DFT results

When Al2TeS4 (C2/m) (+3% [010]/[100] shear strain) is calculated with rev-vdW-DF2, the directional harmonic mean hole mass ⟨1/mh*⟩⁻¹ is 0.839 m_e, the strain energy is 0.522 meV/atom and the shear stress component is 0.240 GPa.

We ran DFT (PBEsol) on Ba5Sb2OSe (P4/mmm) and found that its directional harmonic mean hole mass ⟨1/mh*⟩⁻¹ is 0.205 m_e, its polycrystalline shear modulus in the Voigt-Reuss-Hill approximation is 21.42 GPa, its Hill Young's modulus EH is 54.06 GPa, its C11 is 73.18 GPa and its C12 is 20.20 GPa.

We ran hybrid DFT (HSE06) on RuTeCl (P-1) (ordering with P-1 symmetry, 54% of pairs unlike) (remark: doubtful: the cells may differ in a second way, such as a distortion that only some of them made, so their differences needn't come from the stated change) and found that its calculated VBM–CBM gap is 1.1 eV.

We ran DFT (r2SCAN) on NbReS3Se (P3m1) and found that its average DOS within approximately ±0.2 eV of the Fermi level is 0.631 states/eV per atom, its spin polarization near the Fermi level is 39.00 % and its largest local spin magnetic moment μ_spin is 0.638 μB.

We ran rSCAN on Mg2Cu (P-3m1) and found that its average DOS within approximately ±0.2 eV of the Fermi level is 0.326 states/eV per atom.

When Sr2Zn3Al5 (P-4m2) (+3% isotropic strain within the (110) plane) is calculated with HSEsol, the calculated VBM–CBM gap is 0.0 eV.

We ran DFT (PBEsol) on CsGdS2 (P63/mmc) and found that its magnetic moment is 1.8 Bohr magnetons per atom.

When CdHgZn2Te4 (Pm) is calculated with DFT (PBEsol), the heat of formation is -0.3 eV/atom.

When AgSn2Sb (P4/mmm) is calculated with DFT (r2SCAN), the V/N is 26 A^3/atom.

We ran DFT (PBEsol) on RuIr (P-3m1) and found that its V/N is 14 A^3/atom.

When Gd2Zn2In (P4/mbm) is calculated with MACE-MPA-0 (machine-learned potential), the C44 is 39.41 GPa, the Poisson's ratio νH in the Hill approximation is 0.284, the longitudinal wave velocity of the polycrystalline aggregate is 3.527 km s⁻¹, the transverse wave speed cT in a polycrystalline solid is 1.937 km s⁻¹ and the elastic-constant Debye temperature TD is 223.9 K.

When K2InAsI6 (R3) is calculated with revM06, the calculated VBM–CBM gap is 2.2 eV.

We ran MS-B86bl on MgRu2CoC (P4/mmm) and found that its V/N is 12 A^3/atom.

We ran DFT (r2SCAN) on Cd2AlBiO6 (R3) and found that its V/N is 12 A^3/atom.

We ran Stillinger-Weber (force field) on Cd3HgS4 (Amm2) (-0.75% biaxial strain in the (010) plane) and found that its strain energy is 1.450 meV/atom and its average in-plane stress (σxx + σyy)/2 (tensile > 0) is -1.161 GPa.

We ran PET-OMat-S (machine-learned potential) on CdV2O4 (Cmcm) (remark: not the ground state; doubtful: it relaxed to a cell whose proportions differ from the given one's by over 8%) and found that its lowest q = 0 optical phonon frequency ν_opt (minus sign if imaginary) is -178.8 1/cm.

We ran vdW-DF-cx on C12H10Cl2ZnN2O4 (P-1) and found that its electron band mass is 2.46 m_e.

When B2 ScAg (Pm-3m) is calculated with PET-OMAD-S (machine-learned potential), the longitudinal wave velocity of the polycrystalline aggregate is 4.421 km s⁻¹, the transverse wave speed cT in a polycrystalline solid is 2.213 km s⁻¹ and the elastic-constant Debye temperature TD is 275.4 K.

When PbTe2 (I4/mcm) is calculated with DFT (r2SCAN), the V/N is 34 A^3/atom.

We ran OFR2 on titanium dichloride (Fmm2) (+1% isotropic strain within the (010) plane) and found that its calculated VBM–CBM gap is 0.9 eV.

When C18H18Cl2N2O2 (P-1) (-3% biaxial strain in the (010) plane) is calculated with PET-OMat-S+D3(BJ) (machine-learned potential), the V/N is 10 A^3/atom. Measurements on unstrained C18H18Cl2N2O2 (P-1) find a volume of 10.47 Å³/atom (295 K, diffraction).

We ran DFT (PBEsol) on RhSn4 (P3121) and found that its average DOS within approximately ±0.4 eV of the Fermi level is 0.334 states/eV per atom.

When Ca3NiN3 (Cmcm) is calculated with SevenNet-l3i5 (machine-learned potential), the V/N is 15 A^3/atom.

When ordered In0.5Al0.5P (P-4m2) is calculated with DFT (r2SCAN), the V/N is 23 A^3/atom.

When Co4Pt5Cd (P4/mmm) (on the lattice of Co4Pt5Zn) is calculated with DFT (PBEsol) (remark: doubtful), the magnetocrystalline anisotropy energy (MAE, easy axis positive) is -0.060 meV/atom and the MAE density (easy axis if positive) is -0.731 MJ/m³.

We ran DFT-LDA on ordered Ta1.5Nb1.5W (Imm2) and found that its average DOS within approximately ±0.2 eV of the Fermi level is 1.068 states/eV per atom.

When Hf2Pt3Ru3 (Pmmm) is calculated with DFT (r2SCAN), the average DOS within approximately ±0.2 eV of the Fermi level is 0.839 states/eV per atom.

When WMo2S4Se2 (P3m1) is calculated with r2SCAN+D3(BJ), the heat of formation is -0.9 eV/atom.

When Mn2RuGa (P4/mmm) (P = 8 GPa) is calculated with PBEsol+DMFT, the calculated VBM–CBM gap is 0.0 eV.

When Hf5Ir (C2/m) (on the lattice of Ta5Ir) is calculated with hybrid DFT (HSE06), the average DOS within approximately ±0.2 eV of the Fermi level is 0.910 states/eV per atom.

We ran DFT (r2SCAN) on BaLaFe2O5 (P4/mmm) (spins ferromagnetic) and found that its magnetic moment is 0.9 Bohr magnetons per atom.

When RuWO5 (C2/c) is calculated with DFT (r2SCAN), the calculated VBM–CBM gap is 0.0 eV.